| compound | symmetry | case | functional | remark | result | measured |
|---|---|---|---|---|---|---|
| KAuBr3 | C2/m | - | r²SCAN | - | lattice constant a 12.13 Å; cell length b 7.273 Å; unit-cell parameter c 8.364 Å; volumetric mass density 4.796 g/cm3; mean nearest-neighbour (NN) spacing 2.631 Å; ∠(a, c) of the conventional cell 116.8 deg | - |
| Ge2SSe | Pmn21 | Cl substituting for S, 12.5% Cl | r2SCAN+rVV10 | - | lattice constant a 3.692 Å; cell length b 10.77 Å; unit-cell parameter c 4.485 Å; ⟨d⟩ from the doped site to its 3 NNs 2.740 Å; relative change in volume per atom 0.004 % | - |
| HfZrGe2 | Pmc21 | - | r²SCAN | - | lattice constant a 3.917 Å; cell length b 5.367 Å; unit-cell parameter c 7.031 Å; volumetric mass density 9.323 g/cm3; mean nearest-neighbour (NN) spacing 2.691 Å; shortest interatomic distance d_min 2.657 Å | - |
| tetragonal Cu6AuPt | P4/mmm | - | r²SCAN | - | lattice constant a 3.708 Å; unit-cell parameter c 7.414 Å | - |
| monoclinic Ge3Sb2SeTe5 | Cm | - | r2SCAN+rVV10 | - | lattice constant a 7.189 Å; cell length b 4.153 Å; unit-cell parameter c 21.28 Å | - |
| LuTaO4 | P2/c | Se substituting for O (4-fold site), 1 in 16 | HSE | - | lattice constant a 5.088 Å; cell length b 5.931 Å; unit-cell parameter c 5.400 Å; avg. dopant–NN distance 2.489 Å; relative change in volume per atom 8.547 % | - |
| trigonal ordered Sn0.25Si0.25Ge0.5 | P3m1 | - | GGA-PBEsol | - | lattice constant a 4.074 Å; unit-cell parameter c 13.71 Å | - |
| hR6-CaSi2 | - | sodium-on-calcium substitution, on 1 of 8 sublattice sites | r²SCAN | - | lattice constant a 3.850 Å; unit-cell parameter c 30.77 Å; ⟨d⟩ from the doped site to its 7 NNs 3.071 Å; relative change in volume per atom 0.432 % | - |
| SiN2 | Pa-3 | Sb substituting for Si, 1 in 8 | r²SCAN | - | lattice constant a 4.551 Å; ⟨d⟩ from the doped site to its 6 NNs 2.145 Å; relative change in volume per atom 7.600 % | - |
| TiHf2Se2Te4 | - | bismuth-on-tellurium substitution (next to 3 Hf) in a sheet, on 1 of 12 sublattice sites | r²SCAN | - | lattice constant a 3.825 Å; cell length b 20.02 Å; thickness between the outermost atoms 3.845 Å; ⟨d⟩ from the doped site to its 3 NNs 3.036 Å; relative change in area per atom -0.943 % | - |
| tetragonal GaAgS2 | - | - | r²SCAN | - | lattice constant a 5.756 Å; unit-cell parameter c 10.39 Å | a = 5.755 Å |
| cubic PuGe3 | Pm-3m | - | GGA-PBEsol | not the ground state | lattice constant a 4.183 Å | a = 4.223 Å (cubic) |
| Ta2N | P-31m | - | r²SCAN | - | lattice constant a 5.298 Å; unit-cell parameter c 4.937 Å | a = 5.255, c = 4.919 Å (trigonal) |
| hexagonal Ga2Co3Ca | P6/mmm | - | GGA-PBEsol | - | lattice constant a 5.130 Å; unit-cell parameter c 3.798 Å | - |
| hexagonal Sc2S | P6_3mc | selenium-on-sulfur substitution, on 1 of 8 sublattice sites | r²SCAN | - | lattice constant a 3.556 Å; unit-cell parameter c 11.49 Å; ⟨d⟩ from the doped site to its 6 NNs 2.651 Å; relative change in volume per atom 1.275 % | - |
| YNiP2 | I-4m2 | - | r²SCAN | - | lattice constant a 3.810 Å; unit-cell parameter c 9.128 Å | - |
| orthorhombic TaLaCa2N4 | Pmn2_1 | phosphorus-on-nitrogen substitution (site 3 of 3), on 1 of 16 sublattice sites | HSE | - | lattice constant a 7.727 Å; cell length b 6.818 Å; unit-cell parameter c 5.553 Å; avg. dopant–NN distance 2.391 Å; relative change in volume per atom 3.884 % | - |
| rhombohedral Zn3AuMg2 | R-3m | lead-on-magnesium substitution, with 25% lead | r²SCAN | - | lattice constant a 5.250 Å; unit-cell parameter c 13.20 Å; ⟨d⟩ from the doped site to its 16 NNs 3.174 Å; relative change in volume per atom 5.846 % | - |
| Co7Pd4Ni5 | Pmm2 | Ir substituting for Co (site 5 of 7), 7.14% Ir | r²SCAN | - | lattice constant a 2.594 Å; cell length b 4.186 Å; unit-cell parameter c 17.70 Å; ⟨d⟩ from the doped site to its 12 NNs 2.598 Å; relative change in volume per atom 1.312 % | - |
| monoclinic MoYN3 | C2/c | - | r²SCAN | - | lattice constant a 10.92 Å; cell length b 9.394 Å; unit-cell parameter c 6.199 Å; volumetric mass density 5.065 g/cm3; mean nearest-neighbour (NN) spacing 1.913 Å; ∠(a, c) of the conventional cell 110.7 deg | - |
| In4Ga3Sb7 | Imm2 | - | r²SCAN | - | lattice constant a 4.507 Å; cell length b 4.507 Å; unit-cell parameter c 44.70 Å | - |
| Zr6RhSb2 | P31m | - | r²SCAN | - | lattice constant a 7.870 Å; unit-cell parameter c 3.656 Å | - |
| Chevrel-phase Mo3Se4 | - | tellurium-on-selenium substitution (3-fold site), with 3.12% tellurium | r²SCAN | - | lattice constant a 9.742 Å; unit-cell parameter c 11.33 Å; ⟨d⟩ from the doped site to its 3 NNs 2.739 Å; relative change in volume per atom 0.381 % | - |
| orthorhombic B3Si | Imma | beryllium-on-boron substitution (site 1 of 4), on 1 of 48 sublattice sites | r²SCAN | - | lattice constant a 8.322 Å; cell length b 12.59 Å; unit-cell parameter c 6.247 Å; ⟨d⟩ from the doped site to its 6 NNs 1.948 Å; relative change in volume per atom 0.425 % | - |
| La2PbI2 | P-3m1 | - | r2SCAN+D3(BJ) | - | lattice constant a 4.655 Å; unit-cell parameter c 10.88 Å | - |
| monoclinic GaIn2P2Sb | Cm | magnesium-on-indium substitution (next to 3 P and 1 Sb), on 1 of 12 sublattice sites | r²SCAN | - | lattice constant a 14.03 Å; cell length b 4.117 Å; unit-cell parameter c 6.049 Å; ⟨d⟩ from the doped site to its 4 NNs 2.592 Å; relative change in volume per atom -0.628 % | - |
| rhombohedral Ag3NO3Se | R3c | cobalt-on-silver substitution, on 1 of 12 sublattice sites | r²SCAN | - | lattice constant a 8.497 Å; unit-cell parameter c 11.29 Å; ⟨d⟩ from the doped site to its 2 NNs 1.951 Å; relative change in volume per atom -2.355 % | - |
| tetragonal Ta3Ti5N4 | P4mm | carbon-on-nitrogen substitution (site 4 of 4), on 1 of 16 sublattice sites | r²SCAN | doubtful: the cells may differ in a second way, such as a distortion that only some of them made, so their differences needn't come from the stated change | lattice constant a 3.099 Å; unit-cell parameter c 15.91 Å; ⟨d⟩ from the doped site to its 6 NNs 2.148 Å; relative change in volume per atom 1.170 % | - |
| orthorhombic MoW3GeSi7 | Imm2 | - | r²SCAN | - | lattice constant a 4.560 Å; cell length b 9.121 Å; unit-cell parameter c 7.851 Å | - |
| tetragonal WO3 | P4/nmm | iron-on-tungsten substitution, with 25% iron | r²SCAN | - | lattice constant a 5.271 Å; unit-cell parameter c 3.887 Å; ⟨d⟩ from the doped site to its 5 NNs 1.816 Å; relative change in volume per atom -3.638 % | - |
| trigonal Cd3MgSeTe3 | P3m1 | - | r²SCAN | - | lattice constant a 4.547 Å; unit-cell parameter c 14.85 Å | - |
| beta-Al2TiO5 | Cmcm | - | r²SCAN | - | lattice constant a 3.596 Å; cell length b 9.348 Å; unit-cell parameter c 9.665 Å | a = 3.593, b = 9.431, c = 9.637 Å (orthorhombic pseudobrookite type, powder, 300 K, Cmcm setting, time-of-flight neutron diffraction, on the paper's own axes) |